{"formula": "MgCdSSe", "sg": "Pmm2, orthorhombic", "xc": "DFT (LDA)", "remark": "doubtful: it includes the strain energy of another functional's geometry", "enthalpy of formation [eV per atom]": -0.98}
{"formula": "carbon", "sg": "R-3m, rhombohedral", "case": "(0001) biaxial strain, ε∥ = +2%, ε⊥ = 0", "xc": "DFT (LDA)", "wavenumber of the lowest-lying optical phonon at the Brillouin zone centre (negative if imaginary) [cm⁻¹]": 16.62}
{"formula": "intermetallic Ni3CuAl4", "sg": "R-3m, rhombohedral", "case": "(0001) biaxial strain, ε = +2%", "xc": "DFT (PBE)", "electronic density of states near the Fermi level (within about 0.2 eV) [states/eV per atom]": 0.345}
{"formula": "Sn2S3Se", "sg": "Cm, monoclinic", "case": "at p = 6 GPa", "xc": "PBE+D3(BJ)", "average volume per atom [Å^3/atom]": 20.6}
{"formula": "In2AsSb", "sg": "P3m1, trigonal", "xc": "DFT (PBEsol)", "remark": "without LO-TO splitting", "top zone-centre optical mode [cm⁻¹]": 203}
{"formula": "beta-indium monoselenide", "xc": "PBE+D3(BJ)", "hole effective mass (harmonic mean over directions) [m_e]": 0.129, "arithmetic mean of the Voigt and Reuss shear moduli [GPa]": 14.69, "E_VRH [GPa]": 37.48, "elastic modulus C11 [GPa]": 64.06, "elastic modulus C12 [GPa]": 21.34, "expt.": "InSe (γ, R3m): hole mass 0.73 m_e (in the basal plane, photoluminescence)"}
{"formula": "palladium platinum phosphide PdPtP", "sg": "P-62m, hexagonal", "xc": "TPSS", "electronic density of states near the Fermi level (within about 0.2 eV) [states/eV per atom]": 0.604}
{"formula": "lithium tantalum niobium oxide Li2TaNbO6", "sg": "R3, rhombohedral", "xc": "DFT (PBE)", "calculated smallest valence-to-conduction band gap at the same k-point [eV]": 4.116}
{"formula": "Cs3As", "sg": "P63/mmc", "xc": "DFT (r2SCAN)", "average volume per atom [Å^3/atom]": 47.1, "expt.": "Cs3As (P63cm): volume 46.77 Å³/atom (293 K, diffraction)"}
{"formula": "Ga2PAs", "sg": "R3m, rhombohedral", "case": "constrained to the In2PAs lattice", "xc": "GFN1-xTB (tight binding)", "elastic modulus C44 [GPa]": 23.95, "Poisson's ratio (Voigt–Reuss–Hill average)": 0.150, "longitudinal wave velocity of the polycrystalline aggregate [km/s]": 4.050, "transverse wave speed cT in a polycrystalline solid [km/s]": 2.599, "elastic Debye temperature θD [K]": 282.5}
{"formula": "rock-salt thallium chloride", "sg": "Fm-3m, cubic", "xc": "DFT (PBE)", "remark": "without LO-TO splitting", "top zone-centre optical mode [cm⁻¹]": 64, "expt.": "TlCl (Pm-3m): zone-centre TO phonon 63.71 cm⁻¹"}
{"formula": "SrRuO3", "sg": "I4/mcm", "case": "+0.5% biaxial strain in the (110) plane", "xc": "DFT (PBEsol)", "electronic density of states near the Fermi level (within about 0.2 eV) [states/eV per atom]": 0.531, "degree of spin polarisation around EF [%]": -19.12, "maximum spin magnetic moment on a single atom [μB]": 1.127, "strain energy per atom [meV atom⁻¹]": 0.540, "mean in-plane normal stress in the tension-positive convention [GPa]": 1.793, "expt.": "unstrained SrRuO3 (perovskite, Pnma): ordered moment 1.4 μB (for Ru, neutron diffraction)"}